First-principles data

ordered In0.5Ga0.5Sb [#21] was studied in GGA-PBEsol, where its V/N equals 24.8 Å³ per atom.
GaAl3As3Sb [#8] was studied in PET-OMAD-S (machine-learned potential), where its V/N equals 24.2 Å³ per atom.
Within MACE-MPA-0 (machine-learned potential), Ti2TaWCo8 [P3m1] is found to have a V/N of 12.4 Å³ per atom.
Within SevenNet-0+D3(BJ) (machine-learned potential), w-BN [P63mc] is found to have a V/N of 5.9 Å³ per atom. Experimentally, BN (F-43m) has a volume of 5.91 Å³/atom (diffraction).
Within PW91, TaNbP2O10 [#99] is found to have a V/N of 12.3 Å³ per atom.
NaAgPtH4 [I-4m2] was studied in r2SCAN meta-GGA, where its V/N equals 11.6 Å³ per atom.
ordered In0.6Ga0.4N [#8] was studied in vdW-DF-C09, where its V/N equals 14.1 Å³ per atom.
Within MACE-MPA-0+D3(BJ) (machine-learned potential), In2AlGaZn2O8 [#160] is found to have a V/N of 11.7 Å³ per atom.
Within GGA-PBEsol, Cu4BiAs2PS4 [#6] is found to have a V/N of 19.5 Å³ per atom.
Within MACE-MPA-0 (machine-learned potential), Ni2In3 [#164] is found to have a V/N of 18.3 Å³ per atom. As measured, it has a volume of 17.65 Å³/atom (diffraction).
Within SevenNet-l3i5 (machine-learned potential), NaNb2O5 [#65] is found to have a V/N of 12.8 Å³ per atom.
MoPb2 [#180] was studied in GGA-PBEsol, where its V/N equals 21.5 Å³ per atom.
Sn3Si5 [P-43m] was studied in GFN1-xTB (tight binding), where its V/N equals 25.6 Å³ per atom.
YInGa2Al2N6 [#8] was studied in GGA-PBEsol, where its V/N equals 12.7 Å³ per atom.
quartz (silica) [#154] was studied in SevenNet-0 (machine-learned potential), where its V/N equals 13.4 Å³ per atom. Measurements on it find a volume of 13.03 Å³/atom (diffraction).
Within GGA-PBEsol, PdNiGeSi [#4] is found to have a V/N of 13.9 Å³ per atom.
Within GGA-PBE, CoPt2Si6 [#71] is found to have a V/N of 15.1 Å³ per atom.
TiMo3CN [#44] was studied in PET-OMAD-S (machine-learned potential), where its V/N equals 11.9 Å³ per atom.
Ca3Hg3AsP2 [#189] was studied in GGA-PBE, where its V/N equals 23.8 Å³ per atom.
SnAu2Ag4In5 [#8] was studied in PET-MAD-S 1.6 (machine-learned potential) (remark: doubtful: it relaxed to a cell whose proportions differ from the given one's by over 8%), where its V/N equals 21.7 Å³ per atom.
ordered Ge0.5Sn0.5O2 [#65] was studied in rigid-ion Morse (force field), where its V/N equals 10.6 Å³ per atom.
Within GGA-PBE, rock-salt AgCl [Fm-3m] is found to have a V/N of 22.1 Å³ per atom. Measurements on AgCl (Fm-3m) find a volume of 21.33 Å³/atom (diffraction).
BiAsAl2O6 [Pm] was studied in GGA-PBE, where its V/N equals 11.7 Å³ per atom.
ordered Sn0.25Si0.75 [#51] was studied in GGA-PBEsol, where its V/N equals 22.9 Å³ per atom.
TiVO4 [Pc] was studied in PET-OMat-S (machine-learned potential), where its V/N equals 10.6 Å³ per atom.
Within PET-OMat-S (machine-learned potential), VMoN2 [#194] is found to have a V/N of 9.3 Å³ per atom.
Within r2SCAN meta-GGA, HfTi2SiO8 [#6] is found to have a V/N of 10.3 Å³ per atom.
Cd2AsI [#160] was studied in PET-OMat-S (machine-learned potential), where its V/N equals 35.8 Å³ per atom.
Mg6Se2STe3 [#189] was studied in GGA-PBE, where its V/N equals 23.3 Å³ per atom.
iron palladium (FePd) [#194] was studied in MEAM (force field), where its V/N equals 13.6 Å³ per atom.
LuIn3Al4O12 [#146] was studied in GGA-PBEsol, where its V/N equals 10.2 Å³ per atom.
Within r2SCAN meta-GGA, ScYSi2O7 [#5] is found to have a V/N of 12.2 Å³ per atom.